{"compound": "Na2Sn2O5", "space_group": "C2/m", "method": "PBEsol", "volume per atom [Å^3/atom]": 16.3}
{"compound": "ordered Sn0.125Ge0.125Si0.75", "space_group": "R3m, rhombohedral", "method": "PET-MAD-S 1.6 (machine-learned potential)", "volume per atom [Å^3/atom]": 22.1}
{"compound": "InPOTeSe2", "space_group": "P1, triclinic", "method": "r2SCAN", "volume per atom [Å^3/atom]": 28.0}
{"compound": "Sn3S4Se2", "space_group": "C2/m, monoclinic", "method": "rVV10", "volume per atom [Å^3/atom]": 24.9}
{"compound": "Au8TaZr", "space_group": "Cmmm, orthorhombic", "method": "PBEsol", "volume per atom [Å^3/atom]": 17.4}
{"compound": "ordered Al0.75In0.25As", "space_group": "P-43m, cubic", "system": "at a pressure of 1.5 GPa", "method": "GFN1-xTB (tight binding)", "volume per atom [Å^3/atom]": 22.1}
{"compound": "ZnMg6O7", "space_group": "I4/mmm, tetragonal", "system": "biaxial ε∥ = +0.8%, (110) plane", "method": "r2SCAN", "volume per atom [Å^3/atom]": 9.4}
{"compound": "silver gallium telluride", "space_group": "P1, triclinic", "method": "PBEsol", "volume per atom [Å^3/atom]": 29.4, "expt.": "AgGaTe2 (I-42d): volume = 29.51 Å³/atom (diffraction)"}
{"compound": "K4SiGeSb4", "space_group": "I222", "method": "r2SCAN", "volume per atom [Å^3/atom]": 36.8}
{"compound": "FeMn3Co4", "space_group": "Im-3m, cubic", "method": "r2SCAN", "volume per atom [Å^3/atom]": 11.5}
{"compound": "Ba2AlAsO6", "space_group": "Fm-3m", "method": "MACE-MPA-0 (machine-learned potential)", "volume per atom [Å^3/atom]": 12.3}
{"compound": "CSi2Ge2", "space_group": "Cm, monoclinic", "method": "PBEsol", "volume per atom [Å^3/atom]": 16.6}
{"compound": "TiNb3C2Ge2", "space_group": "P3m1, trigonal", "method": "PET-OMat-S (machine-learned potential)", "volume per atom [Å^3/atom]": 14.3}
{"compound": "ordered BaS0.25Se0.75", "space_group": "Cmmm, orthorhombic", "system": "biaxial ε∥ = -1.2%, (100) plane", "method": "PBEsol", "volume per atom [Å^3/atom]": 33.7}
{"compound": "AlTa5", "space_group": "Cmmm, orthorhombic", "method": "PBEsol", "volume per atom [Å^3/atom]": 17.3}
{"compound": "ordered Ba0.5Sr0.5AgP", "space_group": "P-3m1, trigonal", "method": "PBEsol+D3(BJ)", "volume per atom [Å^3/atom]": 22.8}
{"compound": "In6Te5S", "space_group": "Cm, monoclinic", "method": "r²SCAN+D3(BJ)", "volume per atom [Å^3/atom]": 34.6}
{"compound": "Ga4NAs2Sb", "space_group": "I-42m, tetragonal", "system": "at a pressure of 0.5 GPa", "method": "r2SCAN", "volume per atom [Å^3/atom]": 20.3}
{"compound": "GaAg3Ca", "space_group": "I4mm, tetragonal", "method": "r²SCAN-L", "volume per atom [Å^3/atom]": 21.3}
{"compound": "hcp gallium", "method": "PET-OMAD-S (machine-learned potential)", "volume per atom [Å^3/atom]": 17.8, "expt.": "Ga (Cmcm): volume = 18.68 Å³/atom (257 K, diffraction)"}
{"compound": "tin dioxide", "space_group": "Pbca, orthorhombic", "method": "r2SCAN", "volume per atom [Å^3/atom]": 12.6, "expt.": "SnO2 (P42/mnm): volume = 11.92 Å³/atom (diffraction)"}
{"compound": "La2OS2", "space_group": "Ibam, orthorhombic", "method": "r²SCAN+D3(BJ)-ATM", "volume per atom [Å^3/atom]": 22.3}
{"compound": "Zn4BeS4Te", "space_group": "R3m, rhombohedral", "method": "PBEsol", "volume per atom [Å^3/atom]": 19.8}
{"compound": "MnP-type nickel monosilicide", "space_group": "Pnma, orthorhombic", "system": "biaxial ε∥ = +3%, (001) plane", "method": "LAK", "volume per atom [Å^3/atom]": 12.6, "expt.": "unstrained NiSi (Pnma): volume = 12.15 Å³/atom (diffraction)"}